Computed values

r²SCAN predicts that In6NSbP2As2 (space group Cm) has a volume of 26.1 Å³ per atom. PET-OMAD-S (machine-learned potential) gives MgZrN2 (space group I41/amd) a volume of 11.3 Å³ per atom. HSE06 gives RbLiSnF6 (space group P312) a volume of 17.3 Å³ per atom. PBEsol predicts that Ni2Hf3Si2Ge2 (space group Cm, monoclinic) has a volume of 15.2 Å³ per atom. PET-OMat-S (machine-learned potential) predicts that Ag8Si (space group C2/m, monoclinic) has a volume of 17.5 Å³ per atom. PBEsol gives CuAgY (space group I4mm, tetragonal) a volume of 18.8 Å³ per atom. PBEsol predicts that MgAs4 (space group P2_1/c, monoclinic) has a volume of 23.0 Å³ per atom. Experiment gives MgAs4 (P41212) a volume of 22.91 Å³/atom (diffraction). PBEsol predicts that Pt2FeV (space group Pmmn, orthorhombic) (remark: doubtful) has a volume of 13.4 Å³ per atom. PBEsol gives Hf2Cu2GeSiBi2 (space group P-4m2, tetragonal) a volume of 18.8 Å³ per atom. r²SCAN gives Cu4Rh3 (space group I4/mmm, tetragonal) a volume of 12.5 Å³ per atom. r²SCAN+rVV10 gives Sr2Ca2SbBiO (space group I4mm) a volume of 27.8 Å³ per atom. r²SCAN+D3(BJ) predicts that Zr4N4AtI3 (space group Fmm2) has a volume of 24.6 Å³ per atom.